Rb4SnS4 (P-43n): calculated and measured properties

Volume: expt.: 33.81 Å³/atom (294 K, diffraction) | calculated: DFT-HSE06 34.77 Å³/atom; r²SCAN+rVV10 33.61 Å³/atom